Computed values

At the SevenNet-0 (machine-learned potential) level, galena (PbS) shows a Voigt–Reuss–Hill shear modulus of 22.78 GPa, a Hill Young's modulus EH of 59.26 GPa, a C11 of 110.3 GPa, a C12 of 19.13 GPa, a C44 of 13.76 GPa and a Hill-averaged Poisson ratio of 0.300. Measurements on it find a shear modulus of 34.3 GPa (isotropic-solid value), a Young's modulus of 70.2 GPa (rock salt, ultrasonic sound velocity), a C11 of 124 GPa (300 K), a C12 of 28.9 GPa (galena, 298 K), a C44 of 25 GPa (single crystal) and a Poisson's ratio of 0.267 (isotropic-solid value).
At the SevenNet-0 (machine-learned potential) level, Mo2W2Ir2PtAg (space group Pm) (2 + 2 superlattice) shows a Voigt–Reuss–Hill shear modulus of 52.20 GPa, a Hill Young's modulus EH of 148.2 GPa, a Hill-averaged Poisson ratio of 0.420, an aggregate compressional wave velocity VP of 4.756 km s⁻¹, an isotropic aggregate VS of 1.770 km s⁻¹ and a ΘD (elastic) of 239.7 K.
According to MACE-MPA-0 (machine-learned potential), Co8FeAg (space group P2/c) (2 + 2 superlattice) has a Voigt–Reuss–Hill shear modulus of 74.86 GPa, a Hill Young's modulus EH of 195.8 GPa, a Hill-averaged Poisson ratio of 0.308, an aggregate compressional wave velocity VP of 5.487 km s⁻¹, an isotropic aggregate VS of 2.891 km s⁻¹ and a ΘD (elastic) of 423.0 K.
According to EAM (force field), Fe3Co3Ni2 (space group P2/c) (2 + 2 superlattice) has a Voigt–Reuss–Hill shear modulus of 51.06 GPa, a Hill Young's modulus EH of 137.8 GPa, a Hill-averaged Poisson ratio of 0.350, an aggregate compressional wave velocity VP of 5.087 km s⁻¹, an isotropic aggregate VS of 2.445 km s⁻¹ and a ΘD (elastic) of 365.6 K.